We ran GLLB-SC on ZrO2 in Pca21 (-2.4% uniaxial strain along [100]) and found that its calculated smallest valence-to-conduction band gap at the same k-point is 7.088 eV. When unstrained ZrO2 (monoclinic, P21/c) is measured, the smallest direct gap is 5.3 eV (electron energy loss spectroscopy).
We ran PET-OMat-S (machine-learned potential) on SnSi7C4Ge4 in P3m1 (+1.6% biaxial strain in the (0001) plane) and found that its volume per atom is 16.8 A^3/atom.
When Ba8NBi4F in C2/m (-0.5% uniaxial deformation along [001]) is calculated with DFT (LDA), the maximum distance from Bi to its first-shell neighbors is 3.836 Å and the average lateral strain is 0.105 %.
When W3GeSi5 in Imm2 is calculated with PET-MAD-S 1.6 (machine-learned potential) (remark: without LO-TO splitting), the maximum zone-center phonon frequency (no LO-TO splitting) is 450 cm⁻¹.
When magnesium telluride (MgTe) in F-43m is calculated with PBE+D3, the VRH shear modulus G is 11.13 GPa, the polycrystalline Young's modulus (Hill) is 30.21 GPa, the elastic stiffness constant C44 is 15.71 GPa, the speed of sound (shear waves, polycrystal) is 1.729 km/s and the Debye temperature from elastic wave velocities is 179.1 K.
When HfSiC2 in P3m1 is calculated with DFT-PBEsol (remark: without LO-TO splitting), the maximum zone-center phonon frequency (no LO-TO splitting) is 782 cm⁻¹.
We ran DFT-PBEsol on Ta2CN in P-6m2 (-1.2% uniaxial deformation along [0001]) and found that its calculated band gap is 0.00 eV.
When Ba2SrHf3O9 in Cmmm is calculated with vdW-DF-cx, the electron band mass is 0.46 m0.